Calculated properties

We ran PBE+D3(BJ) on AlO3Y (R3m) and found that its direction-averaged hole mass m_h (harmonic mean) is 2.082 mₑ.
When MnNaO4Sc (Imma) is calculated with r2SCAN meta-GGA, the net magnetization is 0.43 Bohr magnetons per atom.
Experiment gives Ag2Y (I4/mmm) a formation enthalpy of -79.8 kJ/mol (high-temperature direct synthesis calorimetry). When Ag2Y (I4/mmm) is calculated with MS2 (remark: doubtful: it includes the strain energy of another functional's geometry), the formation energy per atom is -0.33 eV per atom.
Experiment gives Se (phase not stated) at ambient pressure a density of 4.79 g/cm³ (at STP). When Se (C2/m) (at p = 6 GPa) is calculated with r2SCAN meta-GGA, the unit cell dimension a is 6.592 Å, the unit-cell edge length b is 3.700 Å, the c is 5.168 Å, the crystal density is 6.244 g cm⁻³, the average nearest-neighbor distance is 2.620 Å and the minimum first-shell coordination distance d_min of Se is 2.602 Å.
We ran GFN1-xTB (tight binding) on Ge9Si (R3m) (-1.2% biaxial strain in the (0001) plane) and found that its cell volume per atom is 23.8 Å3/atom.
When InGaSSe (P-6m2) is calculated with SevenNet-l3i5+D3(BJ) (machine-learned potential) (remark: without LO-TO splitting), the maximum zone-center phonon frequency (no LO-TO splitting) is 289 cm^-1.
We ran DFT (PBEsol) on TiV2W (Fm-3m) (cell parameters taken from V2WMo) and found that its density of states within about 0.2 eV of the Fermi energy is 1.639 states/eV per atom and its average band velocity magnitude at E_F is 3.860 10⁵ m/s.
When ClK2N (P-6m2) is calculated with DFT (PBE) (remark: doubtful), the c is 13.15 Å and the avg. NN distance at the K site (6 neighbors) is 3.174 Å.
When K2NbO6Sb (Fm-3m) is calculated with DFT (PBE) (remark: doubtful), the direction-averaged hole mass m_h (harmonic mean) is 1.401 mₑ.
When Ba2BiO6Ta (P4/mmm) is calculated with PW91 (remark: doubtful: it includes the strain energy of another functional's geometry), the formation energy per atom is -2.46 eV per atom.
We ran GW (G₀W₀@LDA) on HfO4Zr (P-4m2) (-1.5% biaxial strain parallel to (001)) and found that its calculated energy gap is 6.21 eV.
When CrFe3O6 (R3) is calculated with DFT (PBE), the direction-averaged hole mass m_h (harmonic mean) is 2.254 mₑ and the highest spin magnetic moment among all atomic sites is 3.660 Bohr magnetons.
When AgLuS2 (I4_1/amd) is calculated with DFT (PBEsol), the conduction-band effective mass is 0.25 mₑ.
When NbW3 (P2/m) is calculated with DFT (PBEsol), the cell volume per atom is 16.1 Å3/atom.
We ran rev-vdW-DF2 on Al3B2N6Y (Cm) (remark: doubtful) and found that its conduction-band effective mass is 1.27 mₑ.
When a sheet of Pd5AlI2 (-0.75% uniaxial strain in its plane, at right angles to a shortest lattice vector) is calculated with MACE-MPA-0 (machine-learned potential), the minimum optical phonon frequency ω_min at the Γ point (imaginary modes negative) is 55.08 cm^-1.
When S4SnTi (Imma) (-1% [100] uniaxial strain) is calculated with PET-OMAD-S (machine-learned potential), the energy difference ΔE with respect to the unstrained lattice is 0.556 meV per atom and the σ (uniaxial, tension positive) is -0.844 GPa.
When BiCr2FeO8 (P-3m1) is calculated with PBE+U, the highest spin magnetic moment among all atomic sites is 3.720 Bohr magnetons.
We ran PET-OMAD-S (machine-learned potential) on Cd3HgTe4 (P-43m) and found that its incompressibility is 40 GPa.
We ran PET-MAD-S 1.6 (machine-learned potential) on Hf5N8Si (I-4) and found that its formation energy per atom is -1.62 eV per atom.
We ran PET-MAD-S 1.6 (machine-learned potential) on ClF6K2Pb (Fm-3m) (remark: without LO-TO splitting) and found that its maximum zone-center phonon frequency (no LO-TO splitting) is 496 cm^-1.
In the lab, unstrained MgTe (β, wurtzite, P63mc) shows a band gap of 3.49 eV (direct). When wurtzite MgTe (P6_3mc) (+0.75% biaxial strain parallel to (0001)) is calculated with DFT (PBE), the calculated min. direct gap is 2.281 eV.
We ran DFT (PBEsol) on rutile O2Ru (-1% [001] uniaxial strain) and found that its average lateral strain is 0.384 %.
We ran DFT (PBEsol) on S2SnTe2W (Imm2) (-1% biaxial strain parallel to (100)) and found that its unit cell dimension a is 7.045 Å, its unit-cell edge length b is 8.215 Å, its c is 11.26 Å, its crystal density is 6.339 g cm⁻³, its average nearest-neighbor distance is 2.551 Å and its minimum first-shell coordination distance d_min of Sn is 2.617 Å.
We ran DFT (PBEsol) on Ga3InO6 (Cm) (+1% biaxial strain parallel to (010)) and found that its maximum distance from Ga to its first-shell neighbors is 2.172 Å and its perpendicular strain ε_⊥ along the (010) normal is -0.407 %.
When a sheet of ZrMoSe4 (+0.5% uniaxial strain in its plane, at right angles to a shortest lattice vector) is calculated with DFT (PBEsol) (remark: doubtful: the cell may not be fully relaxed), the vacuum work function is 5.66 eV.
When SnSi3 (Fmm2) (+0.75% biaxial strain in the (010) plane) is calculated with GFN1-xTB (tight binding) (remark: without LO-TO splitting), the maximum zone-center phonon frequency (no LO-TO splitting) is 466 cm^-1.
We ran SCAN on pre-perovskite O3PbTi (+2% [110] uniaxial strain) and found that its calculated min. direct gap is 2.763 eV.
When a two-dimensional (2D) nanosheet of SSeZr is calculated with DFT (PBE) (remark: doubtful), the CBM depth below vacuum is 5.10 eV.
We ran DFT (PBE) on CoGeTi (P-62m) (+2.4% biaxial strain parallel to (11-20)) (remark: doubtful) and found that its perpendicular strain ε_⊥ along the (11-20) normal is -2.094 %.
In experiments on unstrained SZn (F-43m), the highest zone-centre phonon is 278 cm⁻¹ (at 16 K, by Raman scattering). When 2H-SZn (+1.5% [0001] uniaxial strain) is calculated with PET-OMat-S+D3(BJ) (machine-learned potential) (remark: without LO-TO splitting), the maximum zone-center phonon frequency (no LO-TO splitting) is 329 cm^-1.
When O4SiTi (Pnc2) is calculated with DFT (PBE), the cell volume per atom is 9.1 Å3/atom.